Calculated properties

| Formula | Symmetry | Case | experiment | Theory | Mean atomic volume [Å3/atom] |
|---|---|---|---|---|---|
| Y3PtNi2 | P4/mmm | - | - | r2SCAN | 20 |
| Na3SbS2Se2 | Fmm2 | - | - | r2SCAN | 25 |
| Nb5Mo | Cmmm | - | - | OFR2 | 17 |
| SnSi3CGe3 | Pmm2 | - | - | PBEsol | 20 |
| GaBAs2 | P-4m2 | external pressure of 6 GPa | - | PBEsol | 17 |
| AuAlS2 | C2/c | -0.75% (001) biaxial strain | - | r2SCAN | 19 |
| TaAs | I4_1md | uniaxially strained by +1% along [001] | - | PBEsol | 17 |
| ordered ScZr0.5Ti0.5In | P-3m1 | - | - | r2SCAN | 22 |
| MgO | - | +2.4% (110) biaxial strain | unstrained MgO (Fm-3m): volume 9.34 Å³/atom (300 K, diffraction) | vdW-DF-cx | 10 |
| AuAsTe4 | C2/m | +1.5% uniaxial strain along [100] | - | HSE06 | 27 |
| YAgSSe | Cmm2 | - | - | r2SCAN+SOC | 23 |
| 15R-SiC | R3m | +1.6% biaxial strain in the (11-20) plane | unstrained SiC (P3m1): volume 10.33 Å³/atom (diffraction) | PBEsol | 11 |
| LaInSi2 | P-3m1 | -4.5% (11-20) biaxial strain | - | PBEsol | 22 |
| Hf4PtPd | P4/mmm | - | - | HSE06 | 19 |
| ScGaZnO4 | R3m | +0.75% (0001) biaxial strain | - | LDA | 11 |
| ordered ZnS0.4Se0.2Te0.4 | Cm | - | - | PBEsol | 23 |